MACE-MPA-0 (machine-learned potential) predicts that In<sub>2</sub>AlGaO<sub>6</sub> (Cm) has a bulk modulus of 132 GPa.
PBEsol gives the (100) surface of TaNb (P2<sub>1</sub>/m) (film thickness 11.2 Å) a specific surface energy of 2.77 J/m^2.
MACE-MPA-0 (machine-learned potential) predicts that CoNiAlAs (Pmc2<sub>1</sub>) has a formation energy from the elements of -0.34 eV atom⁻¹.
PBE predicts that a neutral Sn vacancy in SnGe7 (P3m1) (32-atom cell, Ge-rich) (remark: doubtful: it includes the strain energy of another functional's geometry) has an E<sub>form</sub> of 1.37 eV.
LDA predicts that a Si atom occupying a P lattice site (Si<sub>P</sub>) (site 4 of 5) in Ga<sub>4</sub>AlP<sub>5</sub> (Cm) (1 in every 15 substituted) has a substitution energy of 2.32 eV.
WC predicts that the (0001) surface of A-La<sub>2</sub>O<sub>3</sub> (film thickness 18.1 Å) has a VBM depth below vacuum of 5.39 eV.
revPBE gives a neutral vacant Fe site (Va<sub>Fe</sub>) in filled skutterudite LaFe<sub>4</sub>P<sub>12</sub> (simulation box of 34 atoms) a density of electronic states g(E) within roughly 0.4 eV on either side of the Fermi level of 0.224 states/eV per atom.
PBE gives the (11-20) surface of TaNb<sub>2</sub>P<sub>3</sub> (P-6m2) (film thickness 10.0 Å) a computed electronic band gap of 0.00 eV.
r2SCAN gives a neutral Ta-on-Zr antisite in TaZrS4 (P2/m) (24-atom cell, from the pure elements) (remark: doubtful: it includes the strain energy of another functional's geometry) an E<sub>form</sub> of 1.76 eV.
PBE gives an I atom occupying a Se lattice site (I<sub>Se</sub>) (next to 3 Nb) in ScNbS<sub>2</sub>Se<sub>2</sub> (P3m1) (1 in every 8 substituted) a density of electronic states g(E) within roughly 0.4 eV on either side of the Fermi level of 0.555 states/eV per atom.
LDA predicts that a neutral vacant Pt site (Va<sub>Pt</sub>) in YPtCu<sub>4</sub> (F-43m) (simulation box of 24 atoms) has an average displacement of first-nearest-neighbor atoms away from the defect site of 0.014 angstrom and a maximum host-atom displacement of 0.026 angstrom.
Measurements on YTaO4 (P2/c) find a band gap of 5.1 eV (powder, absorption edge and luminescence excitation). HSE06@PBE gives M'-YTaO4 (P2/c) a computed electronic band gap of 5.94 eV.
PBEsol predicts that the (11-20) surface of CSi<sub>3</sub> (R3m) (film thickness 10.0 Å) has a mean nearest-neighbour distance of 2.003 angstrom, a film thickness (nucleus to nucleus) of 9.927 angstrom and a shortest nearest-neighbor distance of 1.833 angstrom.
SevenNet-l3i5 (machine-learned potential) predicts that Pt<sub>2</sub>ZnHgSi<sub>4</sub> (P-3m1) has a largest normal-mode wavenumber at the simulation cell's Brillouin-zone center of 306.3 cm^-1.
PBE predicts that a neutral vacant In site (Va<sub>In</sub>) (site 1 of 2) in In<sub>2</sub>GaAlN<sub>4</sub> (P3m1) (simulation box of 32 atoms) has an average displacement of first-nearest-neighbor atoms away from the defect site of 0.128 angstrom and a maximum host-atom displacement of 0.218 angstrom.
HSE06 predicts that the (010) surface of BiSc2N3 (Immm) (7.2 Å film) has a computed electronic band gap of 0.94 eV.
PBEsol gives an Al atom occupying a Si lattice site (Al<sub>Si</sub>) (site 2 of 2) in GeSi<sub>3</sub>O<sub>8</sub> (C2/m) (x_Al = 16.7%) a computed widest band gap in the vicinity of the Fermi level of 3.825 eV and a computed energy separation between the highest filled and lowest empty states of 0.000 eV.
PBEsol gives the (10-10) surface of Cu<sub>2</sub>InAlO<sub>4</sub> (P-3m1) (film thickness 13.3 Å) an electron affinity (EA) of 4.48 eV.
PBE predicts that a Cu atom occupying a Zn lattice site (Cu<sub>Zn</sub>) (site 1 of 2) in ZnO (P6<sub>3</sub>mc) (x_Cu = 6.25%) has a net μ<sub>spin</sub> per cell of 1 μB and a largest local spin magnetic moment μ<sub>spin</sub> of 0.566 μB.
PBE predicts that Ta<sub>3</sub>CP<sub>2</sub> (R32) (remark: doubtful) has a density of electronic states g(E) within roughly 0.4 eV on either side of the Fermi level of 0.561 states/eV per atom.
LDA gives TiRuO3 (R3c) an electron band mass of 2.05 m₀.
HSE06+D3(BJ) gives gahnite (ZnAl<sub>2</sub>O<sub>4</sub>) a computed electronic band gap of 5.90 eV.
TPSS predicts that HfTiN (Pmn2<sub>1</sub>) has a density of electronic states g(E) within roughly 0.4 eV on either side of the Fermi level of 0.492 states/eV per atom.
r2SCAN predicts that Ca<sub>6</sub>AuMg (C2/m) has a density of electronic states g(E) within roughly 0.2 eV on either side of the Fermi level of 1.033 states/eV per atom.